monoclinic Ag2CdS2 (#14) was studied in SOGGA (remark: doubtful: the gap is so narrow that the bands may be inverted), where its electron band mass equals 0.06 m_0. Within HSE12s, orthorhombic SrCa3Ir2Ag2N2 (#69) is found to have an incompressibility of 80 GPa. rhombohedral In3Al2P5 (#160) was studied in PET-OMat-S (machine-learned potential), where its Hill-averaged shear modulus GH equals 35.74 GPa, its VRH-averaged elastic modulus E equals 91.06 GPa, its elastic stiffness constant C11 equals 120.1 GPa, its elastic stiffness constant C12 equals 43.86 GPa, its elastic stiffness constant C13 equals 35.72 GPa and its elastic stiffness constant C33 equals 133.5 GPa. Within EAM (force field), tetragonal TiAu4 (#87) is found to have a volume of 17 Å^3/atom. cubic Pt7Cu (#225) (at a pressure of 2.5 GPa) was studied in DFT-PBEsol, where its volume equals 14 Å^3/atom. Measurements on Pt7Cu (Fm-3m) at ambient pressure find a volume of 14.77 Å³/atom (diffraction). NbSiC2 (Pmc21) was studied in PET-MAD-S 1.6 (machine-learned potential), where its volume equals 12 Å^3/atom. Within rVV10, C5H6N2O4 (P-1) (+3% biaxial strain in the (010) plane) is found to have a volume of 10 Å^3/atom. Experimentally, unstrained C5H6N2O4 (P-1) has a volume of 9.88 Å³/atom (293 K, diffraction). triclinic Al5GaN5As (#1) ((001) plane strained biaxially by -2.4%) was studied in DFT-HSE06, where its volume equals 12 Å^3/atom. Ga2Te5 (I4/m) was studied in SCAN, where its electron band mass equals 0.19 m_0. orthorhombic ZrMoSi (#62) was studied in r²SCAN+rVV10, where its heat of formation equals -0.8 eV per atom. Within PET-OMat-S (machine-learned potential), AgCo8 (I4/mmm) (remark: without LO-TO splitting) is found to have a highest Γ-point phonon frequency of 271 cm^-1. trigonal Ca2ZnO3 (#164) was studied in DFT (LDA), where its theoretical E_gap equals 3.5 eV. hexagonal Ba3As2Sb (#189) ((10-10) plane strained biaxially by -3.6%) was studied in DFT-HSE06, where its theoretical E_gap equals 0.8 eV. rhombohedral SnGe6Se3Te4 (#160) ((0001) plane strained biaxially by +1.5%) was studied in r²SCAN+rVV10, where its out-of-plane strain ε⊥ for the (0001) orientation equals -1.761 %. trigonal ZrTiWTe6 (#163) was studied in r²SCAN+rVV10, where its theoretical E_gap equals 0.0 eV. triclinic YBrClI (#2) (under uniaxial strain of -0.5% in the [010] direction) was studied in HSE06+D3(BJ) (remark: doubtful), where its directionally averaged hole effective mass (harmonic mean) equals 0.749 m_0. tetragonal Ti4Ag3Au5 (#107) (I4mm ordering, 60% unlike pairs) was studied in TPSS, where its density of electronic states g(E) within roughly 0.4 eV on either side of the Fermi level equals 0.439 states/eV per atom. Within PET-OMat-S (machine-learned potential), trigonal AgCuBrI (#156) is found to have a Hill-averaged shear modulus GH of 9.04 GPa, a VRH-averaged elastic modulus E of 24.93 GPa, an elastic stiffness constant C11 of 45.24 GPa, an elastic stiffness constant C12 of 27.91 GPa, an elastic stiffness constant C13 of 26.54 GPa and an elastic stiffness constant C33 of 58.31 GPa. Within DFT-HSE06, tetragonal Tl2FeF5 (#123) is found to have a volume of 20 Å^3/atom. Within MS-PBEl, rhombohedral Rb3SbF6 (#146) (remark: doubtful) is found to have a directionally averaged hole effective mass (harmonic mean) of 7.625 m_0. hexagonal Cs4K2SbP (#187) (under uniaxial strain of +1% in the [0001] direction) was studied in DFT-r2SCAN, where its theoretical E_gap equals 0.5 eV. TiN2O6F2 (P-3m1) was studied in vdW-DF-cx, where its theoretical E_gap equals 1.3 eV. Within MACE-MPA-0 (machine-learned potential), rhombohedral ZrB2C (#166) is found to have a heat of formation of -0.4 eV per atom. orthorhombic ZrRhPdCo (#47) was studied in DFT-HSE06, where its density of electronic states g(E) within roughly 0.2 eV on either side of the Fermi level equals 0.220 states/eV per atom, its degree of spin polarisation around EF equals -67.81 % and its maximum spin magnetic moment on a single atom equals 1.939 Bohr magnetons.